- ZnCd5SSe5 (No. 146): GGA-PBEsol Debye temperature from elastic constants 197.3 K
- NbWC2 (No. 25): HISS mean atomic volume 11 A^3/atom
- TiLuSbO6 (No. 149), in the LuHfSbO6 lattice: r²SCAN lowest Γ-point phonon frequency excluding acoustic modes (imaginary reported as negative) 82.15 cm-1, mean electronic dielectric constant ε_∞ 4.511, mean long-wavelength refractive index 2.124, optical birefringence (extraordinary minus ordinary) -0.279
- zircon-type VScO4 (No. 141): GGA-PBEsol mean atomic volume 12 A^3/atom [experimental value: volume = 11.72 Å³/atom (diffraction)]